First-principles data

Ta2IrCo5 [Amm2]
functional: GGA-PBEsol
cell parameter a: 4.164 Å
b-axis lattice constant: 5.220 Å
c-axis length: 8.949 Å
density: 14.49 g/cm³
mean nearest-neighbour (NN) spacing: 2.486 Å
minimum distance from Ta to its nearest neighbors: 2.517 Å

ordered MoS1.25Se0.75 [P3m1], -1% (0001) biaxial strain
functional: rev-vdW-DF2
cell parameter a: 3.184 Å
c-axis length: 25.28 Å
density: 5.841 g/cm³
mean nearest-neighbour (NN) spacing: 2.437 Å
minimum distance from Mo to its nearest neighbors: 2.405 Å
maximum first-shell bond length around molybdenum: 2.525 Å

ScAlN2 [P3m1], at 12 GPa
functional: GGA-PBE
cell parameter a: 3.294 Å
c-axis length: 4.997 Å
density: 3.535 g/cm³
mean nearest-neighbour (NN) spacing: 1.914 Å
minimum distance from Sc to its nearest neighbors: 1.989 Å
maximum first-shell bond length around scandium: 2.120 Å

NbSc2SrO6 [P4/mmm], external pressure of 3 GPa
functional: GGA-PBEsol
cell parameter a: 3.884 Å
c-axis length: 7.997 Å
density: 5.045 g/cm³
mean nearest-neighbour (NN) spacing: 2.100 Å
⟨d_NN⟩ (Nb site, 12-fold coordination): 2.567 Å

Zr3SiO4 [Imm2]
functional: GGA-PBEsol
cell parameter a: 2.973 Å
b-axis lattice constant: 12.44 Å
c-axis length: 5.376 Å
density: 6.111 g/cm³
mean nearest-neighbour (NN) spacing: 2.218 Å

Mo2Nb2CN3 [P2/m]
functional: GGA-PBE
cell parameter a: 5.127 Å
b-axis lattice constant: 2.960 Å
c-axis length: 5.508 Å
density: 8.579 g/cm³
mean nearest-neighbour (NN) spacing: 2.181 Å
β angle of the conventional unit cell: 90.52 degrees

Na3WN3 [Cc]
functional: GGA-PBE
cell parameter a: 13.84 Å
b-axis lattice constant: 11.12 Å
c-axis length: 6.431 Å
density: 4.448 g/cm³
mean nearest-neighbour (NN) spacing: 2.108 Å
β angle of the conventional unit cell: 117.1 degrees
experimental value: a = 13.81, b = 10.983, c = 6.395 Å (diffraction, on the paper's own axes)

MnNa5SbO6 [P-31c]
functional: PBE+U
cell parameter a: 5.878 Å
c-axis length: 12.57 Å